r2SCAN+D3 run on α-quartz-type GaAsO4 (P3121) finished: calculated direct band gap = 4.23 eV
LC-ωPBE run on 1T-PtS2, structure from r2SCAN with the rVV10 vdW correction finished: calculated direct band gap = 6.17 eV
r2SCAN+D4 run on K3SmAs2S8 (C2/c) (remark: 4f levels left out) finished: calculated direct band gap = 2.20 eV; vs experimental value: band gap = 2.2 eV (UV/vis/NIR spectroscopy)
DD-r2SCANH with spin-orbit coupling run on orthorhombic SrZrO3 (Pnma), at the r2SCAN geometry finished: calculated direct band gap = 6.36 eV
revTPSS run on B6O (R-3m) finished: calculated direct band gap = 1.77 eV
LAK run on PdSe (P4_2/mbc), at the r2SCAN geometry finished: calculated direct band gap = 0.66 eV
G0W0 from r2SCAN run on GaF3 (R-3c), at the r2SCAN geometry finished: calculated direct band gap = 10.21 eV; vs experimental value: band gap = 9.6 eV (rhombohedral)
PBE0 run on antifluorite Rb2O finished: calculated direct band gap = 4.04 eV
an optimally tuned hybrid with spin-orbit coupling run on OsSb2 (Pnnm), at the r2SCAN geometry finished: calculated direct band gap = 0.97 eV
r2SCAN0 run on Zn3In2S6 (P3m1) finished: calculated direct band gap = 1.63 eV; vs experimental value: band gap = 2.8 eV (optical absorption)
r2SCANh run on RuO2 (P4_2/mnm) finished: calculated direct band gap = 0.35 eV
r2SCANh run on alpha-CuN3, at the r2SCAN geometry finished: calculated direct band gap = 2.07 eV; vs experimental value: band gap = 4.17 eV
HSE06+D3 run on Cu3SbSe4 (I-42m) finished: calculated direct band gap = 0.31 eV; vs experimental value: band gap = 0.31 eV (298 K)
G0W0 from r2SCAN run on Ta3N5 (Cmcm), at the r2SCAN geometry finished: calculated direct band gap = 2.45 eV
PBE0 run on alpha-FeP4 (P2_1/c), at the r2SCAN geometry finished: calculated direct band gap = 2.81 eV; vs experimental value: band gap = 0.32 eV (monoclinic, 300 K, thermal gap, twice the resistivity activation energy, resistivity vs temperature)
HSE06 run on Ba3MgTa2O9 (P-3m1) finished: calculated direct band gap = 5.10 eV